Calculated properties

- Au<sub>2</sub>SrSnO<sub>4</sub> (space group P-3m1): DFT-LDA V/N 16.5 Å^3/atom
- Cd<sub>2</sub>Sn<sub>4</sub>S<sub>3</sub>Se<sub>3</sub> (space group P2/m), (100)-plane biaxial strain: +2%: DFT (PBEsol) unit-cell parameter a 6.936 angstrom, b 4.172 angstrom, lattice parameter c 10.06 angstrom, D<sub>calc</sub> 5.888 g/cm³, mean distance to the closest neighbouring atom 2.831 angstrom, shortest Se–neighbor distance in the first coordination shell 2.707 angstrom
- Al2O3 (space group R3m): PBE+D4 CBM effective mass 0.36 mₑ
- Al<sub>3</sub>B<sub>5</sub>As<sub>8</sub> (space group P3m1): PBE+D3(BJ) calculated band-gap energy 0.00 eV
- ZrTiPt<sub>2</sub>Si<sub>4</sub> (space group Pm): DFT (PBE) V/N 15.3 Å^3/atom
- CdAl2Se2Te2 (space group C2): PW91 CBM effective mass 0.19 mₑ
- cristobalite-like boron phosphate: r2SCAN meta-GGA unit-cell parameter a 4.355 angstrom, lattice parameter c 6.661 angstrom, D<sub>calc</sub> 2.781 g/cm³, mean distance to the closest neighbouring atom 1.474 angstrom; vs measured: a = 4.338, c = 6.651 Å (tetragonal, hydrothermally grown), density = 2.802 g/cm³ (high-cristobalite type, X-ray density)
- CdZnS<sub>2</sub> (space group P3m1), (0001)-plane biaxial strain: -1%: WC calculated band-gap energy 1.27 eV
- In<sub>3</sub>Se<sub>2</sub>S, sheet, +1% in-plane biaxial strain: DFT (PBEsol) strain energy per atom 1.239 meV per atom, mean in-plane 2D stress (positive = tensile) 0.702 N/m
- FeCo3 (space group Pmm2), -0.5% biaxial strain in the (001) plane: DFT (PBEsol) D(E) averaged from about 0.2 eV below to about 0.2 eV above E<sub>F</sub> 1.160 states/eV per atom, mean carrier speed at the Fermi energy 2.173 10⁵ m/s, spin polarization near the Fermi level -37.98 %, largest local spin magnetic moment μ<sub>spin</sub> 2.300 μB, strain energy per atom 0.684 meV per atom, mean in-plane stress σ<sub>∥</sub> (positive = tensile) -1.715 GPa
- AgBiNCl (space group R3m), at 1 GPa: rev-vdW-DF2 V/N 19.3 Å^3/atom
- TiY2Ge2 (space group P4/mbm): PET-OMat-S (machine-learned potential) wavenumber of the lowest-lying optical phonon at the Brillouin zone centre (negative if imaginary) 76.33 cm^-1
- Ca<sub>4</sub>ZnO<sub>5</sub> (space group I4/mmm): MACE-MPA-0 (machine-learned potential) bulk modulus K 111 GPa
- In<sub>2</sub>GaP<sub>3</sub> (space group Imm2), uniaxially strained by -1.6% along [010]: r2SCAN meta-GGA calculated direct gap E<sub>g</sub>,dir 1.373 eV
- SnGeSi<sub>4</sub>N<sub>8</sub> (space group Pm), uniaxially strained by +1.2% along [100]: DFT (PBE) CBM effective mass 0.42 mₑ
- SrHg<sub>2</sub>CO (space group P3m1): DFT (PBEsol) V/N 18.6 Å^3/atom
- zinc-blende AlP (space group F-43m): PET-OMat-S+D3(BJ) (machine-learned potential) empirically estimated Vickers hardness 7.196 GPa, polycrystalline P-wave velocity 7.985 km s⁻¹, aggregate shear-wave velocity V<sub>S</sub> 4.480 km s⁻¹, elastic-constant Debye temperature T<sub>D</sub> 544.5 K; vs measured: Vickers hardness = 9.4 GPa (zincblende), Debye temperature = 687 K (300 K)
- SrTiO3 (space group R3m): DFT (PBE) wavenumber of the lowest-lying optical phonon at the Brillouin zone centre (negative if imaginary) 107.3 cm^-1, ε<sub>∞</sub> (isotropic average) 5.883, direction-averaged n(0) 2.425; vs measured: SrTiO3 (Pm-3m): electronic permittivity = 5.8 (powder, infrared reflectivity fit), refractive index = 2.409 (single crystal, at 589 nm)
- wurtzite cuprous chloride (space group P6<sub>3</sub>mc), uniaxially strained by +2% along [1-100]: PW91 strain energy per atom 0.674 meV per atom, uniaxial stress σ (positive in tension) 0.611 GPa
- hexagonal perovskite Ba<sub>3</sub>Ir<sub>2</sub>NiO<sub>9</sub>: PBE+U net magnetic moment μ 0.00 μB per atom
- YScAl<sub>2</sub>N<sub>4</sub> (space group P2/m), under biaxial strain of -1.5% in the (001) plane, other dimensions fixed: HSEsol calculated direct gap E<sub>g</sub>,dir 1.553 eV
- HfSiC<sub>2</sub> (space group R3m): vdW-DF calculated band-gap energy 1.31 eV
- Ni9Ga3C (space group P4/mmm), +1.5% biaxial strain in the (001) plane: DFT (PBEsol) calculated band-gap energy 0.00 eV
- InGa<sub>2</sub>PSb<sub>2</sub> (space group I-4m2): SCAN (remark: doubtful: it includes the strain energy of another functional's geometry) enthalpy of formation -0.16 eV/atom